Calculated properties

Calculations on the neutral niobium vacancy (V_Nb) in NbWS4 (#187) (supercell size: 24 atoms) with MS2 yield a N(E) within ~0.4 eV of E_F of 0.264 states/eV per atom.
With r2SCAN meta-GGA, we obtain for the neutral gold vacancy (V_Au) in L12 Pd3Au (#221) (supercell size: 32 atoms) (remark: doubtful) a N(E) within ~0.4 eV of E_F of 1.112 states/eV per atom.
With r2SCAN meta-GGA, we obtain for a substitutional tellurium impurity at the bromine site (Te_Br) in Be2YN2Br (#187) (site fraction 1/4) (remark: doubtful: the average over energy may be far from the value at the Fermi level itself, and can even change the other way) a N(E) within ~0.4 eV of E_F of 0.245 states/eV per atom.
Calculations on the neutral platinum vacancy (V_Pt) (4-fold site) in ScTaPt2Ga2 (#26) (supercell size: 24 atoms) with vdW-DF-cx yield a N(E) within ~0.4 eV of E_F of 0.576 states/eV per atom.
Calculations on a neutral Hf-on-Bi antisite in HfPtBi (I4mm) (27-atom cell) with GGA-PBE yield a N(E) within ~0.4 eV of E_F of 0.554 states/eV per atom.
When YB2C2 (P4/mbm) is measured, the shear modulus is 87 GPa (polycrystal) and the Young's modulus is 207 GPa (polycrystal). With GGA-PBEsol, we obtain for YB2C2 (#127) a N(E) within ~0.4 eV of E_F of 0.171 states/eV per atom, a shear modulus (VRH average) of 132.8 GPa, an aggregate Young's modulus Y (VRH) of 321.8 GPa, a C11 of 537.5 GPa, a C12 of 213.9 GPa and a C13 of 41.91 GPa.
Calculations on O substituting for C in Ti2CN (Pmm2) (25% O) with GGA-PBE (remark: doubtful) yield a N(E) within ~0.4 eV of E_F of 0.670 states/eV per atom.
With r2SCAN+rVV10, we obtain for a substitutional niobium impurity at the hafnium site (Nb_Hf) in ordered Hf0.5Ti0.5Te2 (#164) (site fraction 1/4) a N(E) within ~0.4 eV of E_F of 0.381 states/eV per atom.
Calculations on silicon at a substitutional site (Si_Ag) in hcp Ag (site fraction 1/36) with GGA-PBEsol yield a N(E) within ~0.4 eV of E_F of 0.274 states/eV per atom.
Calculations on a substitutional iron impurity at the molybdenum site (Fe_Mo) in TaMoTe4 (#187) (site fraction 1/4) with rev-vdW-DF2 (remark: doubtful: the average over energy may be far from the value at the Fermi level itself, and can even change the other way) yield a N(E) within ~0.4 eV of E_F of 0.580 states/eV per atom.
With DFT-LDA, we obtain for W (#229) a N(E) within ~0.4 eV of E_F of 0.487 states/eV per atom.
With vdW-DF-cx, we obtain for a substitutional copper impurity at the nickel site (Cu_Ni) (next to 4 Fe, 4 Ni and 4 Pt) in Fe2Pt3Ni3 (#99) (doped with 16.7% copper) a N(E) within ~0.4 eV of E_F of 1.010 states/eV per atom, a spin polarization near the Fermi level of -50.00 %, a cell spin magnetic moment of 17.91 μB and a largest single-site spin moment (m_max) of 3.090 μB.